{"formula": "Nb₂TaCN₂", "sg": "I4mm, no. 107", "case": "lattice fixed to that of Nb₂VCN₂", "xc": "PBEsol", "near-Fermi-level density of states (DOS, window half-width ≈ 0.2 eV) [states/eV per atom]": 0.397}
{"formula": "CuIn₃", "sg": "P6₃/mmc, no. 194", "xc": "r2SCAN+D3(BJ)", "near-Fermi-level density of states (DOS, window half-width ≈ 0.2 eV) [states/eV per atom]": 0.370}
{"formula": "WC-type niobium mononitride", "sg": "P6̄m2, no. 187", "xc": "LDA (VWN)", "near-Fermi-level density of states (DOS, window half-width ≈ 0.2 eV) [states/eV per atom]": 0.122}
{"formula": "Ti₂VMoSi₄", "sg": "Pmm2, no. 25", "xc": "PBE", "near-Fermi-level density of states (DOS, window half-width ≈ 0.2 eV) [states/eV per atom]": 0.608}
{"formula": "TaWC₂", "sg": "C2/m, no. 12", "case": "-2.25% (001) biaxial strain, out-of-plane dimension fixed", "xc": "LDA", "near-Fermi-level density of states (DOS, window half-width ≈ 0.2 eV) [states/eV per atom]": 0.333, "strain energy [meV per atom]": 32.02, "average in-plane stress (tensile positive) [GPa]": -23.16}
{"formula": "PtCd", "sg": "R3̄m, no. 166", "xc": "PBEsol", "near-Fermi-level density of states (DOS, window half-width ≈ 0.2 eV) [states/eV per atom]": 0.523, "average Fermi velocity [10⁵ m/s]": 7.101}
{"formula": "VCr₃Si₄", "sg": "R3, no. 146", "xc": "PW91", "near-Fermi-level density of states (DOS, window half-width ≈ 0.2 eV) [states/eV per atom]": 0.951}
{"formula": "B1 hafnium monocarbide", "xc": "PBE", "near-Fermi-level density of states (DOS, window half-width ≈ 0.2 eV) [states/eV per atom]": 0.133, "polycrystalline shear modulus in the Voigt-Reuss-Hill approximation [GPa]": 195.4, "VRH-averaged elastic modulus E [GPa]": 465.6, "C11 [GPa]": 529.4, "C12 [GPa]": 112.4, "C44 [GPa]": 187.2, "experimental value": "shear modulus = 193 GPa (300 K), Young's modulus = 424 GPa (rock salt), C11 = 500 GPa, C12 = 114 GPa (B1 NaCl, 298 K), C44 = 180 GPa (B1 NaCl, 298 K)"}
{"formula": "Au₂Sn", "sg": "P6₃/mmc, no. 194", "xc": "r2SCAN", "near-Fermi-level density of states (DOS, window half-width ≈ 0.2 eV) [states/eV per atom]": 0.332}
{"formula": "TaTiRe2", "sg": "P2/m", "case": "-1.5% biaxial strain in the (001) plane", "xc": "r2SCAN", "near-Fermi-level density of states (DOS, window half-width ≈ 0.2 eV) [states/eV per atom]": 0.454}
{"formula": "rutile vanadium dioxide", "sg": "P4₂/mnm, no. 136", "xc": "r2SCAN", "near-Fermi-level density of states (DOS, window half-width ≈ 0.2 eV) [states/eV per atom]": 0.438, "spin polarisation in the vicinity of the Fermi level [%]": 100, "highest spin moment of any atom [μB]": 1.109}
{"formula": "LiScZr₂", "sg": "Pmm2, no. 25", "case": "at 6 GPa", "xc": "LDA", "near-Fermi-level density of states (DOS, window half-width ≈ 0.2 eV) [states/eV per atom]": 1.127, "average Fermi velocity [10⁵ m/s]": 2.540}
{"formula": "ordered Zr₀.₅Ti₀.₅Si", "sg": "Cmmm, no. 65", "xc": "r2SCAN", "remark": "doubtful", "near-Fermi-level density of states (DOS, window half-width ≈ 0.2 eV) [states/eV per atom]": 0.518}
{"formula": "NbSSe", "sg": "P3̄m1, no. 164", "xc": "PBE+D3(BJ)", "near-Fermi-level density of states (DOS, window half-width ≈ 0.2 eV) [states/eV per atom]": 0.884, "C11 [GPa]": 163.4, "C12 [GPa]": 55.00, "C13 [GPa]": 16.24, "C33 [GPa]": 58.53, "C44 [GPa]": -8.87}
{"formula": "R8 germanium", "sg": "R3̄, no. 148", "case": "+1% isotropic strain within the (0001) plane", "xc": "GFN1-xTB (tight binding)", "near-Fermi-level density of states (DOS, window half-width ≈ 0.2 eV) [states/eV per atom]": 0.092, "strain energy [meV per atom]": 1.736, "average in-plane stress (tensile positive) [GPa]": 1.197}
{"formula": "NiAs-type CrTe", "sg": "P63/mmc", "case": "+5.4% shear strain between [1-100] and [0001]", "xc": "r2SCAN", "near-Fermi-level density of states (DOS, window half-width ≈ 0.2 eV) [states/eV per atom]": 0.351, "spin polarisation in the vicinity of the Fermi level [%]": 96.06, "highest spin moment of any atom [μB]": 3.841, "experimental value": "unstrained CrTe (NiAs type, P63/mmc): ordered moment = 2.45 μB (for Cr)"}
{"formula": "CsRb", "sg": "P4/mmm", "xc": "PBE", "near-Fermi-level density of states (DOS, window half-width ≈ 0.2 eV) [states/eV per atom]": 0.985, "average Fermi velocity [10⁵ m/s]": 4.555}
{"formula": "Sr₂TiNbO₆", "sg": "P4/mmm, no. 123", "xc": "vdW-DF-cx", "near-Fermi-level density of states (DOS, window half-width ≈ 0.2 eV) [states/eV per atom]": 0.201}
{"formula": "TiSSe", "sg": "P2₁/m, no. 11", "xc": "PBE+D3(BJ)", "near-Fermi-level density of states (DOS, window half-width ≈ 0.2 eV) [states/eV per atom]": 0.246}
{"formula": "Ca₂AuAgSb₄", "sg": "P4̄m2, no. 115", "case": "lattice fixed to that of La₂AuAgSb₄", "xc": "vdW-DF-cx+U", "near-Fermi-level density of states (DOS, window half-width ≈ 0.2 eV) [states/eV per atom]": 0.543}
{"formula": "ZrTaTi₂Si₄", "sg": "Pmmm, no. 47", "case": "-2.4% isotropic strain within the (100) plane", "xc": "BLYP", "near-Fermi-level density of states (DOS, window half-width ≈ 0.2 eV) [states/eV per atom]": 0.545}
{"formula": "V₅CN₄", "sg": "R3̄m, no. 166", "case": "+2% (112̄0) biaxial strain, out-of-plane dimension fixed", "xc": "r2SCAN", "near-Fermi-level density of states (DOS, window half-width ≈ 0.2 eV) [states/eV per atom]": 0.767, "strain energy [meV per atom]": 16.12, "average in-plane stress (tensile positive) [GPa]": 14.07}
{"formula": "ordered Sn₀.₁Ge₀.₉", "sg": "Imm2, no. 44", "xc": "PBEsol", "near-Fermi-level density of states (DOS, window half-width ≈ 0.2 eV) [states/eV per atom]": 0.029}
{"formula": "PdTe2", "sg": "P-3m1", "case": "at 3 GPa", "xc": "PBEsol+SOC", "near-Fermi-level density of states (DOS, window half-width ≈ 0.2 eV) [states/eV per atom]": 0.494, "average Fermi velocity [10⁵ m/s]": 6.327}